| formula | space group | case | theory | remark | result | lab value |
|---|---|---|---|---|---|---|
| Pb2HfSnO6 (lead hafnium tin oxide) | P4/mmm, no. 123 | - | DFT (PBE) | - | volume 14 Å³ per atom | - |
| ZrPtS4 (zirconium platinum sulfide) | C2/m, no. 12 | - | optB88-vdW | - | lowest optical phonon at the zone centre (negative if imaginary) -120.0 cm⁻¹ | - |
| HfSeO | - | nanosheet, under an in-plane biaxial strain of +2% | CHGNet 0.3.0+D3(BJ) (machine-learned potential) | - | energy relative to the unstrained cell 9.615 meV/atom; mean in-plane stress, positive in tension 2.119 N/m | - |
| Mo4SSe3Te4 | P3m1, no. 156 | (0001) in-plane biaxial strain of -0.8% | PBE+D3(BJ) | - | lattice constant a 3.335 Å; lattice constant c 26.34 Å; density 7.615 g/cm³; mean distance to the nearest neighbour 2.582 Å; shortest distance from Se to its first shell of neighbours 2.529 Å; longest distance from Se to its first shell of neighbours 2.538 Å | - |
| intermetallic TiMo | Pm-3m, no. 221 | - | DFT (PBEsol) | - | density of states within about 0.2 eV of the Fermi level 1.611 states/eV per atom; mean Fermi velocity 4.493 10⁵ m/s | - |
| Mn2Na2PAs | P4mm, no. 99 | - | MACE-MPA-0 (machine-learned potential) | doubtful: it relaxed to a cell whose proportions differ from the given one's by over 8% | energy of formation -0.4 eV per atom | - |
| Mo2S3Se | P3m1, no. 156 | - | PBE+D3(BJ) | - | volume 18 Å³ per atom | - |
| Ni3Ag3Sn2 | Pm | +2% biaxial strain in the (001) plane | DFT-LDA | - | density of states within about 0.2 eV of the Fermi level 0.528 states/eV per atom; energy relative to the unstrained cell 8.727 meV/atom; mean in-plane stress, positive in tension 4.385 GPa | - |
| InAl3As4 (indium aluminum arsenide) | P-43m, no. 215 | +1.5% [001] uniaxial strain | GFN1-xTB (tight binding) | - | volume 23 Å³ per atom | - |
| WTi4C5 | R-3m | - | PW91 | - | density of states within about 0.2 eV of the Fermi level 0.248 states/eV per atom | - |
| GeSi5N8 | I-4, no. 82 | uniaxial strain ∥ [110]: -3%, transverse dimensions constant | DFT (PBEsol) | - | energy relative to the unstrained cell 13.61 meV/atom; uniaxial stress, positive in tension -14.76 GPa | - |
| AlBa2PSe6 | P4/mmm, no. 123 | - | PET-OMat-S (machine-learned potential) | - | elastic constant C11 91.73 GPa; elastic constant C12 31.62 GPa; elastic constant C13 32.19 GPa; elastic constant C33 82.55 GPa; elastic constant C44 -5.64 GPa | - |
| NaBiPb2O6 (sodium bismuth lead oxide) | P4mm, no. 99 | - | DFT (PBE) | - | volume 17 Å³ per atom | - |
| HgZn2Se3 (mercury zinc selenide) | Immm, no. 71 | pressure: 5 GPa | DFT (PBEsol) | - | lattice constant a 3.734 Å; lattice constant b 5.308 Å; lattice constant c 11.39 Å; density 8.356 g/cm³; mean distance to the nearest neighbour 2.584 Å; shortest distance from Se to its first shell of neighbours 2.549 Å | - |
| intermetallic Au2PdIn3Sn6 | Cm, no. 8 | - | MACE-MPA-0 (machine-learned potential) | - | shear modulus (Hill average) 7.90 GPa; Young's modulus (Hill average) 22.42 GPa | - |
| Mg2Ti3O8 (magnesium titanium oxide) | P63mc, no. 186 | -0.75% [0001] uniaxial strain | DFT (PBEsol) | - | energy relative to the unstrained cell 0.308 meV/atom; uniaxial stress, positive in tension -1.108 GPa | - |
| B2 LuAu | Pm-3m | +3% biaxial strain in the (001) plane | r2SCAN meta-GGA | doubtful: the k-mesh, or the interpolation on it, may be too coarse | density of states within about 0.2 eV of the Fermi level 0.478 states/eV per atom | - |
| YTe (yttrium monotelluride) | P63/mmc, no. 194 | - | DFT-LDA | - | volume 28 Å³ per atom | YTe (Fm-3m): volume 28.30 Å³/atom (diffraction) |
| Ru4GeSi3 | R3, no. 146 | - | HSE06@PBE | doubtful: the step to a band edge, which was taken from another method's bands, may not hold here | calculated smallest direct gap 0.374 eV | - |
| BiTe (bismuth monotelluride) | P-3m1, no. 164 | (0001) in-plane biaxial strain of +1.6% | GFN1-xTB (tight binding) | - | energy relative to the unstrained cell 2.403 meV/atom; mean in-plane stress, positive in tension 0.774 GPa | - |
| intermetallic SrZrPt2Bi2 | R3m, no. 160 | (0001) in-plane biaxial strain of +2.25% | DFT (PBE) | doubtful | density of states within about 0.2 eV of the Fermi level 0.126 states/eV per atom | - |
| rhombohedral double perovskite IrLaBa2O6 | - | (0001) in-plane biaxial strain of -1.2% | DFT (PBE) | - | lattice constant a 6.061 Å; lattice constant c 15.08 Å; density 7.290 g/cm³; mean distance to the nearest neighbour 2.186 Å; shortest distance from O to its first shell of neighbours 1.982 Å; longest distance from O to its first shell of neighbours 1.982 Å | - |
| Na3SbO3 | I-43m, no. 217 | - | DFT (PBEsol) | - | energy of formation -1.6 eV per atom | - |
| cubic Laves phase Zn2Mg | - | - | PET-OMat-S (machine-learned potential) | - | volume 17 Å³ per atom | Zn2Mg (P63/mmc): volume 16.23 Å³/atom (diffraction) |
| Cr3MnSe4 (chromium manganese selenide) | P2/m, no. 10 | +1.2% [100] uniaxial strain | DFT (PBEsol) | - | density of states within about 0.2 eV of the Fermi level 0.723 states/eV per atom; spin polarisation near the Fermi level -15.64 %; largest spin moment on one atom 3.466 μB; energy relative to the unstrained cell 0.646 meV/atom; uniaxial stress, positive in tension 1.202 GPa | - |
| Se | P3121 | +4.5% biaxial strain in the (0001) plane | PBE+D3(BJ) | doubtful | static permittivity 17 | unstrained Se (hexagonal, P3121): static permittivity 8.5 (300 K) |
| Sn2CGe | P3m1, no. 156 | - | PET-OMat-S (machine-learned potential) | - | volume 23 Å³ per atom | - |
| In3AlP4 | Cm | -0.8% uniaxial strain along [001] | CHGNet 0.3.0 (machine-learned potential) | - | energy relative to the unstrained cell 0.144 meV/atom; uniaxial stress, positive in tension -0.213 GPa | - |
| intermetallic NbW | Cmme, no. 67 | - | DFT (PBEsol) | - | calculated band gap 0.0 eV | - |
| InGaNSb | R3m | - | HSE06 hybrid DFT | - | calculated band gap 0.0 eV | - |
| ScTaGa2 | Pmm2 | - | DFT (PBEsol) | - | volume 18 Å³ per atom | - |
| CrB2O4F | P32 | - | PBE+U | - | energy of formation -2.6 eV per atom | - |